Relaxed structures from a DFT study of Ce on Pb's site in Pb2ZrTiO6 (R3m)

They can include metastable forms and reference structures, such as a clean host or a free molecule. Learned potentials proposed many of the starting structures, and made any amorphous part.

A periodic cell (CeO36Pb11Ti6Zr6, net moment 2 μB), relaxed in HSE06 with forces of up to 0.14 eV/Å left:
60
Lattice="5.7339 -6.621 -4.7477 -2.867 8.2762 -4.7477 5.7339 6.621 4.7477" pbc="T T T"
O 4.166 2.474 -7.605
Pb 2.859 4.919 -7.139
Ti 2.901 1.65 -6.248
O 1.482 5.862 -5.355
O 5.656 -1.677 -5.308
O 4.298 0.875 -5.29
O 2.772 3.277 -5.293
O 4.379 5.686 -5.289
O 7.218 5.815 -5.339
Pb 2.906 -1.622 -4.769
Pb 0.027 3.287 -4.769
Pb 5.732 3.325 -4.761
Zr 5.8 -0.032 -3.869
Zr 2.86 5.014 -3.868
Zr 8.627 4.954 -3.88
O 3.016 -3.169 -2.908
O 4.129 -0.654 -2.894
O 5.662 1.717 -2.887
O 0.305 1.762 -2.9
O 4.171 3.872 -2.89
O 7.084 4.101 -2.931
O 1.298 4.194 -2.869
O 8.647 6.688 -2.869
O 1.491 8.981 -2.865
O 7.219 8.983 -2.869
O 7.211 -0.955 -2.807
O 2.938 6.713 -2.825
O 4.212 9.097 -2.848
Ce 2.981 1.625 -2.455
Pb 8.602 1.749 -2.371
Pb 0.059 6.622 -2.409
Pb 5.799 6.691 -2.398
Ti 5.722 3.333 -1.553
Ti 2.853 -1.661 -1.49
Ti 8.601 -1.644 -1.464
Ti 0.051 3.29 -1.503
Ti 2.894 8.275 -1.478
O 2.786 -0.003 -0.6
O 4.244 2.289 -0.567
O 7.265 2.408 -0.556
O 10.136 2.372 -0.602
O 1.501 2.527 -0.615
O 5.618 5.008 -0.564
O 1.462 7.412 -0.556
O 7.224 7.388 -0.561
O 2.802 9.941 -0.613
O 4.366 12.358 -0.582
O 8.608 -0.064 -0.514
O 4.339 7.558 -0.524
Pb 11.414 -0.004 -0.009
Pb 5.755 0.119 -0.02
Pb 2.966 4.924 -0.002
Zr 2.874 1.632 0.883
Zr 8.592 1.681 0.884
Zr 5.747 6.605 0.885
O 2.978 3.394 1.86
O 7.265 5.745 1.872
O 4.209 5.799 1.893
O 4.34 10.561 1.852
Pb 5.646 3.292 2.325

A periodic cell (CeO36Pb11Ti6Zr6, net moment 2 μB), relaxed in DD-RSH-CAM:
60
Lattice="5.7339 -6.621 -4.7477 -2.867 8.2762 -4.7477 5.7339 6.621 4.7477" pbc="T T T"
O 4.185 2.421 -7.619
Pb 2.849 4.866 -7.117
Ti 2.901 1.641 -6.258
O 1.442 5.818 -5.35
O 5.733 -1.679 -5.329
O 4.275 0.827 -5.316
O 2.834 3.288 -5.316
O 4.351 5.742 -5.283
O 7.183 5.771 -5.348
Pb 2.904 -1.626 -4.741
Pb 0.042 3.271 -4.734
Pb 5.786 3.326 -4.739
Zr 5.808 -0.045 -3.867
Zr 2.878 4.997 -3.861
Zr 8.644 4.97 -3.875
O 4.153 -0.715 -2.904
O 5.588 1.693 -2.907
O 0.168 1.753 -2.896
O 4.238 3.931 -2.877
O 1.378 4.057 -2.886
O 7.106 4.098 -2.933
O 8.567 6.707 -2.873
O 1.489 8.997 -2.877
O 4.203 9.067 -2.865
O 7.25 9.071 -2.877
O 7.261 -0.902 -2.822
O 2.876 6.707 -2.837
Ce 3.01 1.623 -2.453
Pb 5.81 6.641 -2.361
Pb 0.075 6.683 -2.378
Pb 8.661 1.707 -2.348
Ti 5.753 3.305 -1.552
Ti 2.865 -1.657 -1.49
Ti 8.589 -1.651 -1.462
Ti 0.061 3.294 -1.5
Ti 2.9 8.286 -1.479
O 2.84 -0.012 -0.606
O 4.206 2.367 -0.553
O 7.244 2.373 -0.598
O 10.103 2.42 -0.607
O 1.455 2.469 -0.603
O 5.663 5.058 -0.581
O 1.432 7.46 -0.566
O 7.206 7.463 -0.558
O 2.821 9.942 -0.614
O 4.316 12.41 -0.614
O 8.65 -0.053 -0.533
O 4.305 7.537 -0.538
Pb 11.415 0.025 0.004
Pb 5.732 0.063 0.019
Pb 2.959 4.901 0.027
Zr 2.869 1.642 0.875
Zr 8.576 1.669 0.889
Zr 5.735 6.6 0.882
O 8.676 3.451 1.829
O 4.379 10.638 1.85
O 2.899 3.39 1.869
O 4.238 5.733 1.893
O 7.306 5.823 1.854
Pb 5.656 3.326 2.365
